Ga₂IClBr₄ (P1, no. 1); rVV10; me*: 0.87 m0
Ba-Bi compound Ba₃Bi₂ (P3̄m1, no. 164); GGA-PBEsol; density: 6.168 g/cc; average distance from each atom to its closest neighbor: 3.545 Å; unit cell dimension a: 5.935 Å; c lattice constant: 7.323 Å; average Ba-site bond length (first coordination sphere): 3.941 Å
gallium aluminum phosphide Ga₃AlP₄ (P4̄m2, no. 115); HSE; computed Eg (direct): 2.306 eV
Ta-Cu-Ni compound Ta₄CuNi₂ (Cmmm, no. 65); HSE; lowest zone-center optical phonon frequency (negative if imaginary): 88.21 1/cm
K5InO2S (P4/mmm); SevenNet-l3i5 (machine-learned potential); bulk modulus: 28 GPa
hexagonal delafossite ScCuO₂, at 7.5 GPa; r²SCAN; volume per atom: 12 Å3/atom [experimental value: ScCuO2 (P63/mmc) at ambient pressure: volume = 12.79 Å³/atom (300 K, diffraction)]
K₂Au₂Se₃S (Amm2, no. 38), on the lattice of Rb2Au2Se3S; optB88-vdW; computed Eg (direct): 1.218 eV
lead zinc oxide PbZn₃O₄ (P4̄m2, no. 115); HSE; volume per atom: 14 Å3/atom
sodium indium gallium hydride Na₂InGaH₄ (Amm2, no. 38), +2.4% uniaxial strain along [001]; HSE; computed Eg (direct): 1.452 eV; strain-induced change in total energy: 1.080 meV/atom; applied uniaxial stress (σ > 0 for tension): 0.856 GPa
Ga₄NP₂Sb (P3m1, no. 156), +1% uniaxial strain along [1-100]; HSE; DOS within ~0.2 eV of EF: 0.077 states/eV per atom; strain-induced change in total energy: 0.468 meV/atom; applied uniaxial stress (σ > 0 for tension): 0.786 GPa
elpasolite Cs₂NaInF₆; revPBE0; computed Eg: 8.5 eV
CaMgPH (R3̄m, no. 166); HSE; volume per atom: 19 Å3/atom